First-principles data

[SCAN] Mg3Cd2 (C2/m): density of states within about 0.4 eV of the Fermi level = 0.310 states/eV per atom
[PET-OMAD-S (machine-learned potential)] NaYAs2O7 (C2), under uniaxial strain of +2% in the [100] direction, other dimensions fixed: energy relative to the unstrained cell = 1.864 meV/atom, uniaxial stress, positive in tension = 2.068 GPa
[r2SCAN+D3(BJ)] KSrHgBi (F-43m): theoretical smallest direct gap = 1.039 eV
[r2SCAN meta-GGA] Ba3P2O2Se6 (P-3m1): volume = 28 Å³ per atom
[r2SCAN meta-GGA] Y3Ir2CuAl3 (P-62m): resistivity from phonons at 300 K (in the basal plane) = 59.43 μΩ cm, resistivity from phonons at 300 K (along c) = 24.38 μΩ cm, electron-phonon coupling constant λ = 0.489, electrons' mean free path at 300 K = 5.219 nm
[GGA-PBEsol] La2S2Te (Immm): lowest optical phonon at the zone centre (negative if imaginary) = 27.49 cm⁻¹
[GGA-PBEsol] CaPdAl6 (P4/mmm), -2.4% equibiaxial strain in (001), other strain components zero (remark: without LO-TO splitting): top optical phonon = 432 cm⁻¹
[PET-OMAD-S (machine-learned potential)] Hf2ZrAlC4 (Pmmm) (remark: without LO-TO splitting): top optical phonon = 698 cm⁻¹
[MACE-MPA-0+D3(BJ) (machine-learned potential)] ScBrI2 (C2/m), at 1.5 gigapascals: lowest optical phonon at the zone centre (negative if imaginary) = 39.51 cm⁻¹
[WC] CaGe (Cmcm): theoretical band gap = 0.0 eV
[HSE06 hybrid DFT] MgBe2Sb2 (P-3m1): theoretical band gap = 0.0 eV
[DFT-LDA] CuAu-ordered copper aluminum disulfide: volume = 17 Å³ per atom [lab value: CuAlS2 (I-42d): volume 18.38 Å³/atom (diffraction)]
[B3LYP] ZrSi2C3 (Imm2), -3.6% (100) biaxial strain (remark: doubtful): theoretical smallest direct gap = 1.433 eV
[PBEsol on HSE06 bands+SOC] SrCaS2 (P4/mmm), -1.5% (001) biaxial strain: electron mobility at 300 K (mean over directions) = 57.93 cm²/(V s), electron mobility at 300 K (in the strained plane, on average) = 57.32 cm²/(V s), electron mobility at 300 K (normal to the strained plane) = 59.15 cm²/(V s)
[r2SCAN meta-GGA] AgCdInSe3 (Cm): volume = 28 Å³ per atom
[optB88-vdW] CsRb2InBr4 (P2/m), +2.4% [010] uniaxial strain: theoretical band gap = 3.1 eV